First-principles data

| Compound | Symmetry | Case | lab value | Method | Remark | Result |
|---|---|---|---|---|---|---|
| HfN | P6₃/mmc | - | HfN (Fm-3m): volume = 11.53 Å³/atom (diffraction) | GGA-PBEsol | - | V/N 12 Å^3/atom |
| ordered Hf₀.₅Zr₀.₅ReSi | Amm2 | -2.25% uniaxial strain along [100], other dimensions held | - | PET-OMAD-S (machine-learned potential) | - | strain energy E_s 8.155 meV atom⁻¹; longitudinal stress in uniaxial tension (+) or compression (−) -7.608 GPa |
| In4P3N | P-43m | - | - | GGA-PBE | - | bulk modulus 69 GPa |
| molybdomenite (PbSeO₃) | - | - | band gap = 3.17 eV | HSEsol | - | theoretical minimum direct energy gap 3.959 eV |
| Mg3Mn9O16 | C2 | - | - | PBE+U | - | V/N 11 Å^3/atom |
| GeSb | Fm3̄m | - | - | PW91 | - | density of states at the Fermi energy 0.521 states/eV per atom; Fermi velocity averaged over the Fermi surface 14.16 10⁵ m/s |
| Ca₅As₃H | P6₃/mcm | - | - | GGA-PBEsol | - | effective mass of electrons 0.91 m_0 |
| SrVAs2 | P21/c | - | - | r²SCAN | - | V/N 27 Å^3/atom |
| ordered In₀.₇₅Ga₀.₂₅Te | I422 | -1.5% biaxial strain in the (110) plane | - | r²SCAN | - | theoretical minimum direct energy gap 0.292 eV |
| Ni2Cl3Br | C2/m | +2% biaxial strain in the (001) plane | - | LDA | - | theoretical band gap 0.4 eV |
| FePtNi₂ | Fm3̄m | - | - | r²SCAN+rVV10 | doubtful: a missing or small moment may come from starting with too little spin, or none | E_form 0.4 eV per atom |
| ordered Cd₀.₅Hg₀.₅Te | P3m1 | at 2 GPa | - | GGA-PBE | doubtful: the gap is so narrow that the bands may be crossed or inverted | theoretical minimum direct energy gap 0.086 eV |
| ordered W₀.₅Mo₀.₅SSe | - | 2D form, +1.6% uniaxial strain along a shortest lattice vector | - | r²SCAN | - | electron affinity χ 4.2 eV |
| Cr₉Os₅Pt | Cmm2 | - | - | GGA-PBE | - | E_form 0.1 eV per atom |
| ZrPtSe₄ | P2/m | - | - | SevenNet-0+D3(BJ) (machine-learned potential) | - | E_form -0.8 eV per atom |
| Zr4Hf3N7 | C2/m | - | - | vdW-DF | - | DOS near E_F (about ±0.4 eV) 0.296 states/eV per atom |
| ordered CdS₀.₅Te₀.₅ | P4/mmm | - | - | PBEsol+U | - | V/N 24 Å^3/atom |
| WTe₂ | - | 2D form | - | GGA-PBE | - | E_vac − E_VBM 4.6 eV |
| Si5CGe4 | Imm2 | +0.5% biaxial strain in the (001) plane | - | MACE-MPA-0 (machine-learned potential) | - | lowest zone-centre optic mode frequency (negative when imaginary) 73.31 cm-1 |
| cubic perovskite SrNbO₃ | Pm3̄m | - | - | GGA-PBEsol | - | DOS near E_F (about ±0.2 eV) 0.234 states/eV per atom |
| sinoite (Si₂N₂O) | - | -1% uniaxial strain along [001] | unstrained Si2N2O (Cmc21): volume = 11.82 Å³/atom (diffraction) | PBEsol+D3 | - | V/N 12 Å^3/atom |
| ordered Sc₀.₄In₀.₄Ga₀.₂N | R3m | -0.75% biaxial strain in the (0001) plane | - | TPSS | - | effective mass of electrons 0.50 m_0 |
| Mo₂WSe₉ | P3̄m1 | - | - | GGA-PBEsol | - | DOS near E_F (about ±0.4 eV) 0.791 states/eV per atom |
| Zr3N | R-3c | - | - | PET-OMAD-S (machine-learned potential) | without LO-TO splitting | maximum zone-center phonon frequency (no LO-TO splitting) 517 cm-1 |
| PtS2 | P-3m1 | +0.8% biaxial strain in the (0001) plane | unstrained PtS2 (P-3m1): volume = 18.26 Å³/atom (diffraction) | GFN1-xTB (tight binding) | - | V/N 16 Å^3/atom |
| AuInSn₂ | P3̄m1 | - | - | r²SCAN+SOC | - | E_form -0.1 eV per atom |
| YBiAl2O6 | I-42m | - | - | MACE-MPA-0+D3(BJ) (machine-learned potential) | - | V/N 11 Å^3/atom |
| FeRhNi₂ | R3̄m | - | - | GGA-PBEsol | - | mass per unit volume 9.873 g cm⁻³; unit cell dimension a 2.556 Å |
| HfTiSe4 | P21/m | - | - | GGA-PBE | - | E_form -1.1 eV per atom |
| ordered Sn₀.₂₅Ge₀.₇₅Te | Cm | - | - | MS2 | - | harmonic mean of the directional hole effective masses 0.194 m_0 |
| VSe₂ | P3̄m1 | - | - | r²SCAN | - | magnetization M 0.0 Bohr magnetons per atom |
| w-InN | - | - | band gap = 0.7 eV (approximate) | HSE06 | - | theoretical band gap 0.6 eV |